## MnRh<sub>2</sub>TeO<sub>8</sub> in P2/m, neutral missing O atom (v<sub>O</sub>) (next to 1 Mn, 1 Rh and 1 Te), 24-atom cell, from the pure elements
r²SCAN results
formation enthalpy: 2.40 eV

## Mg<sub>4</sub>Pt<sub>4</sub>ZnIn<sub>3</sub> in P-43m
r²SCAN results
mean atomic volume: 20.4 Å3/atom

## GaS in R-3m, Li dopant on a S site (Li<sub>S</sub>), 1 in 14
HSE06+D3(BJ) results
calculated largest energy gap near the Fermi level: 1.408 eV
calculated highest occupied to lowest unoccupied eigenvalue gap: 0.000 eV
measured: GaS (3-layer polytype, R-3m): band gap = 2.55 eV (film, room-temperature photoluminescence)

## Mn<sub>2</sub>Fe<sub>3</sub>Al<sub>4</sub> in P-3m1
r²SCAN results
magnetic moment per atom: 1.32 μB per atom